Crystal  Space group  Case  Theory  Remark  Result  measured
Sc2Ti2Ni7Pd5  I-42m  (001)-plane biaxial strain: -3%  PBEsol  -  D(E) averaged from about 0.4 eV below to about 0.4 eV above EF 0.691 states/eV per atom; strain-induced change in total energy 20.48 meV/atom; ⟨σ∥⟩ (tension positive) -8.894 GPa  -
C20H8S2  P2_1/c  -  PET-OMAD-S+D3(BJ) (machine-learned potential)  -  lowest Γ-point phonon frequency excluding acoustic modes (imaginary reported as negative) 34.93 cm-1  -
LiCuZnHfS4  P222  +1% uniaxial strain along [010]  HSE06  -  unit-cell parameter a 5.392 angstrom; unit-cell edge length b 5.568 angstrom; cell length c 5.529 angstrom; density 4.428 g/cc; mean nearest-neighbour distance 2.368 angstrom; shortest Li–neighbor distance in the first coordination shell 2.405 angstrom  -
C40 TaSi2  P6422  -  PBEsol  -  D(E) averaged from about 0.2 eV below to about 0.2 eV above EF 0.369 states/eV per atom; Voigt–Reuss–Hill shear modulus 150.9 GPa; Young's modulus E in the Hill approximation 360.7 GPa; C11 382.3 GPa; C12 83.00 GPa; C13 92.35 GPa  shear modulus 151 GPa (295 K, resonant ultrasound spectroscopy), Young's modulus 359 GPa (295 K, resonant ultrasound spectroscopy), C11 375.3 GPa (resonant ultrasound spectroscopy), C12 78.4 GPa (resonant ultrasound spectroscopy), C13 90.1 GPa (resonant ultrasound spectroscopy)
HfZr2PtSe8  P2/m  -  LDA  doubtful: it includes the strain energy of another functional's geometry  enthalpy of formation -1.06 eV/atom  -
trigonal barium disilicide  -  (11-20)-plane biaxial strain: -0.75%  N12-SX  -  D(E) averaged from about 0.2 eV below to about 0.2 eV above EF 0.230 states/eV per atom; average Fermi velocity 6.872 10⁵ m/s  -
Li8ZrSnO8  Amm2  -  DD-RSH-CAM  -  calculated electronic band gap 6.92 eV  -
ordered AlAs0.5Sb0.5  Aem2  -  BEEF-vdW  doubtful: it includes the strain energy of another functional's geometry  enthalpy of formation -0.29 eV/atom  -
C10H6O2  P-1  -  rVV10  -  cell volume per atom 9.7 Å³/atom  -
Na2CuSbS4  Amm2  -  r2SCAN  -  cell volume per atom 25.1 Å³/atom  -
MnCu2Zn  P4/mmm  (001)-plane biaxial strain: -1.5%  PBEsol  -  unit-cell parameter a 2.610 angstrom; cell length c 7.071 angstrom; density 8.527 g/cc; mean nearest-neighbour distance 2.555 angstrom; shortest Mn–neighbor distance in the first coordination shell 2.554 angstrom; maximum distance from Mn to its first-shell neighbors 2.610 angstrom  -
Hf3Si3N8  C2  -  PBEsol  -  cell volume per atom 11.5 Å³/atom  -